First-principles data

CuO in P42/mmc, no. 131
functional: r2SCAN meta-GGA
mean atomic volume: 10.8 Å3/atom
experiment: CuO (C2/c): volume = 9.85 Å³/atom (diffraction)